Computed values

Formula  Symmetry  System  Functional  Remark  Result  measured
YAsTe  P4/nmm  under an applied pressure of 1.5 GPa  rev-vdW-DF2  -  V/N 24.3 Å^3/atom  -
ordered In0.8Ga0.2As  Imm2  -1% [100] uniaxial strain  PET-OMAD-S (machine-learned potential)  without LO-TO splitting  ω_max(Γ) 240 cm^-1  unstrained In0.8Ga0.2As (alloy, F-43m): highest zone-centre phonon 250 cm⁻¹ (far-infrared reflectivity)
ZnCdSeTe  R3m  -  PET-MAD-S 1.6 (machine-learned potential)  -  largest normal-mode wavenumber at the simulation cell's Brillouin-zone center 186.3 cm^-1  -
SrNiAuZn2  Cmcm  -  r2SCAN  -  a 6.130 Å; b-axis length 10.51 Å; c-axis lattice parameter 6.006 Å; density ρ 8.136 g cm⁻³; mean NN distance 2.612 Å  -
Ga4Si3GeTe4  Cm  -  rVV10  -  Hill shear modulus 21.95 GPa; Young's modulus (Voigt–Reuss–Hill average) 54.25 GPa; largest normal-mode wavenumber at the simulation cell's Brillouin-zone center 416.4 cm^-1; ΔE_mix vs. R-3m GaGeTe and R-3m GaSiTe 2.438 meV atom⁻¹; νH 0.236  -
TiNBr (titanium nitride bromide)  R-3m  -2% [11-20] uniaxial strain  optB88-vdW  -  V/N 16.3 Å^3/atom  unstrained TiNBr (Pmmn): volume 18.26 Å³/atom (diffraction)
CaIrB  P-6m2  -  RPA@r²SCAN  -  E_f -0.46 eV per atom  -
Sc2SeP  R-3m  -  HISS  -  theoretical energy band gap 0.00 eV  -
TiNi5P  P4/mmm  -  PET-OMat-S (machine-learned potential)  -  E_f -0.50 eV per atom  -
Hg4CdSeTe4  R3m  +1.2% shear strain between [11-20] and [0001]  PBEsol  -  lowest Γ-point phonon frequency excluding acoustic modes (imaginary reported as negative) 15.96 cm^-1  -
CsMgAuTe2  Cmme  -  r²SCAN+SOC  -  CBM effective mass 0.39 m_e  -
yavapaiite-type BaHfP2O8  -  uniaxial strain ∥ [001]: +1.5%, transverse dimensions constant  DD-PBE0+SOC  -  theoretical minimum direct band gap 8.723 eV  -
Cu2GeSe2Te  Imm2  -  r2SCAN  -  a 4.068 Å; b-axis length 11.94 Å; c-axis lattice parameter 5.731 Å; density ρ 5.792 g cm⁻³; mean NN distance 2.426 Å  -
BaCdSn2Se4  C2/m  keeping the PbCdSn2Se4 lattice  HSE06  -  theoretical energy band gap 1.33 eV  -
ordered Sc0.4Al0.6N  Imm2  -  r2SCAN  -  lowest Γ-point phonon frequency excluding acoustic modes (imaginary reported as negative) 159.1 cm^-1; average ε∞ 5.254; mean long-wavelength refractive index 2.292  -
Mg2Sc6N  Fm-3m  -  PBEsol  -  νH 0.237; longitudinal wave velocity of the polycrystalline aggregate 6.389 km s⁻¹; polycrystalline shear wave velocity 3.752 km s⁻¹; Debye temperature (elastic) 451.7 K  -
CuGaI4  I-4  -  PBEsol  -  theoretical minimum direct band gap 1.712 eV  -
Ga3AlPAs3  Pmm2  -1.5% uniaxial strain along [010]  PBEsol  -  V/N 21.9 Å^3/atom  -
ilmenite-type magnesium metastannate  R-3  -  SevenNet-l3i5 (machine-learned potential)  -  lowest Γ-point phonon frequency excluding acoustic modes (imaginary reported as negative) 144.9 cm^-1  -
CaLaIrCu  Amm2  -  MACE-MPA-0 (machine-learned potential)  -  Hill shear modulus 24.75 GPa; Young's modulus (Voigt–Reuss–Hill average) 64.80 GPa; νH 0.309; longitudinal wave velocity of the polycrystalline aggregate 3.436 km s⁻¹; polycrystalline shear wave velocity 1.806 km s⁻¹; Debye temperature (elastic) 209.1 K  -
Ti2GeC MAX phase  P63/mmc  -  r²SCAN+SOC  -  E_f -0.93 eV per atom  -
RuSn2  I4/mcm  +2% biaxial strain in the (110) plane, other dimensions held  HSE06  -  lowest Γ-point phonon frequency excluding acoustic modes (imaginary reported as negative) 81.63 cm^-1  -
CrNi5  F-43m  -  PBEsol  not the ground state  elastic modulus C44 111.1 GPa; maximum spin magnetic moment on a single atom 1.994 μ_B; νH 0.285; longitudinal wave velocity of the polycrystalline aggregate 6.090 km s⁻¹; polycrystalline shear wave velocity 3.342 km s⁻¹; Debye temperature (elastic) 498.9 K  -
La2ZnGe  Fm-3m  -  SevenNet-l3i5 (machine-learned potential)  -  bulk modulus B0 58 GPa  -
BaSrAgBi  F-43m  at 2 GPa  rSCAN  -  V/N 33.2 Å^3/atom  -
K2NaAs  F-43m  -  HSE06  -  theoretical minimum direct band gap 1.169 eV  -
Ti2VAu  P4/mmm  -  r2SCAN  -  V/N 15.8 Å^3/atom  -
Rb2ZnCl4 (rubidium zinc chloride)  I4/mmm  -  HSE06  -  theoretical minimum direct band gap 5.086 eV  -
Cd2Zn3Se4Te  R3m  keeping the Mg2Zn3Se4Te lattice  r2SCAN  -  mean NN distance 2.497 Å; average distance from the Cd site to its 4 nearest neighbors 2.667 Å  -
ordered Mg0.25Zn0.75Te  Pmm2  -  HSE06  doubtful: it includes the strain energy of another functional's geometry  E_f -0.71 eV per atom  -
ordered In0.5Al0.5P  P-4m2  -3% (100) biaxial strain  r2SCAN  without LO-TO splitting  ω_max(Γ) 450 cm^-1  -
ordered InP0.8As0.2  R3m  -  PBEsol  -  E_f -0.20 eV per atom  -